monoclinic WTi2S2Se4 (Cm); MS0; density of electronic states g(E) within roughly 0.2 eV on either side of the Fermi level: 0.352 states/eV per atom
tetragonal TaNbRu4Cu2 (I4/mmm); SevenNet-0 (machine-learned potential); G_VRH: 25.35 GPa; isotropic Young's modulus in the Voigt–Reuss–Hill (VRH) scheme: 73.41 GPa; C11: 303.4 GPa; C12: 178.3 GPa; C13: 225.4 GPa; C33: 244.4 GPa
rhombohedral Hf2V3Pt (R-3m), -0.75% uniaxial strain parallel to [0001]; r2SCAN; lowest zone-center optical phonon frequency (negative if imaginary): 116.1 cm^-1
monoclinic Ba5N2S2 (C2/m); HSE06; ΔEf: -1.2 eV/atom
rhombohedral Sc2Co3Ga (R-3m), +1% axial strain along [1-100] at fixed cross-section; r²SCAN+rVV10; density of electronic states g(E) within roughly 0.2 eV on either side of the Fermi level: 1.129 states/eV per atom; elastic strain energy: 1.113 meV per atom; axial stress under uniaxial loading (tensile positive): 2.524 GPa
orthorhombic BaPtAlSn2 (Imm2); HSE06; mean atomic volume: 25 A^3/atom
CaAgGa3 (I-4m2); PET-OMat-S (machine-learned potential); mean atomic volume: 21 A^3/atom
orthorhombic La2PtCu (Amm2); PBEsol; ΔEf: -0.6 eV/atom
tetragonal Pt2AgCu (P4mm); PBEsol; C13: 173.2 GPa; C33: 232.8 GPa; C44: 87.99 GPa; Drude ħω_p (rms average over x, y and z): 6.120 eV; basal-plane Drude plasma energy ħω_p: 6.798 eV; ħω_p,c: 4.466 eV
tetragonal Ti3Cu4 (I4/mmm), (001) in-plane biaxial strain of +2%, no out-of-plane cell relaxation; r²SCAN+D3(BJ)-ATM; net magnetization: 0.1 μ_B/atom
hexagonal Ba2CuZnGa2 (P-6m2); PBEsol; bulk resistivity at room temperature: 83 μΩ-cm
monoclinic ordered AlP0.4As0.6 (C2); GFN1-xTB (tight binding); Debye temperature ΘD from the average sound velocity: 379.1 K
In3PAs2 (Imm2); r²SCAN0; theoretical bandgap: 1.4 eV; vs experiment: In3PAs2 (alloy, F-43m): band gap = 0.7 eV (0 K, transmission edge and photoluminescence)
InAl2GaP2Bi2 (Amm2); r2SCAN; mean bond length at the Al site for 4-fold coordination: 2.571 Å
monoclinic MgV2Br6 (C2/m); rVV10 (remark: not the ground state; without LO-TO splitting); top zone-centre optical mode: 264 cm^-1
ZrSn2GeO8 (I-4); SG4; mh* (harmonic average over directions): 2.812 m_0
monoclinic In2AlGaN3P (Cm); PBEsol; density of electronic states g(E) within roughly 0.2 eV on either side of the Fermi level: 0.099 states/eV per atom
monoclinic HfZrS2Te2 (Cm), (100)-plane biaxial strain: -1%; r²SCAN+D3(BJ); distance from S to its farthest first-shell neighbor: 2.557 Å; strain along the (100) plane normal: 0.497 %
tetragonal LiAlO2 (I-42d); LDA (remark: without LO-TO splitting); top zone-centre optical mode: 776 cm^-1
CoBiTe (Pmn21); HSEsol; theoretical bandgap: 0.0 eV
HfNb2TaC4 (Pmmm); r²SCAN-L; ΔEf: -0.8 eV/atom
tetragonal Ti3TaIn2 (P4/mmm); r²SCAN-L; density of electronic states g(E) within roughly 0.2 eV on either side of the Fermi level: 0.695 states/eV per atom
cubic LiHfRhPb (F-43m); r2SCAN; lowest zone-center optical phonon frequency (negative if imaginary): 129.0 cm^-1; mean electronic dielectric constant ε∞: 18.02; polarization-averaged long-wavelength refractive index: 4.245; signed birefringence (nε − nω): 0.000
cubic NaSrSb (F-43m); LDA; mean atomic volume: 35 A^3/atom
monoclinic LaY3Te4F4 (P2/m); PBEsol (remark: doubtful: the cell and its end members may not have kept one structure); formation energy referenced to the R-3m phases of LaTeF and YTeF: 40.52 meV per atom
tetragonal BaSr2Zn (P4mm); r2SCAN; ρab (phonon-limited, 300 K): 50.13 μΩ-cm; c-axis resistivity due to electron-phonon scattering at 300 K: 39.88 μΩ-cm; e-ph coupling constant: 0.371; conduction-electron mean free path at 300 K: 6.897 nm
B-Ta2O5 (C2/c), -1.5% biaxial strain in the (001) plane; PBEsol; εs: 30; vs experiment: unstrained Ta2O5 (β): static permittivity = 24 (292 K, at 1 kHz)
Ca2MgPAs (Cmc21), +2.4% biaxial strain in the (010) plane, other dimensions held; PET-OMat-S (machine-learned potential); elastic strain energy: 9.578 meV per atom; average in-plane normal stress (+ tensile, − compressive): 2.454 GPa
trigonal TaMoS3Te (P3m1), (0001) in-plane biaxial strain of +2%, no out-of-plane cell relaxation; r²SCAN+SOC (remark: doubtful: a missing or small moment may come from starting with too little spin, or none); net magnetization: 0.0 μ_B/atom
GaGeS (R-3m); rev-vdW-DF2; lattice parameter a: 3.801 Å; cell length c: 32.52 Å; crystal density: 4.271 g/cm3; average nearest-neighbour interatomic distance: 2.396 Å
cubic Mn3Co (Pm-3m); PBEsol+DMFT; max. long-lived d moment (PM state): 0.639 μB; maximum short-time (τ = 0) d-shell moment: 2.123 μB; quasiparticle mass enhancement 1/Z: 1.786
tetragonal Zr2As (I4/mmm); HSE06; lowest zone-center optical phonon frequency (negative if imaginary): 93.84 cm^-1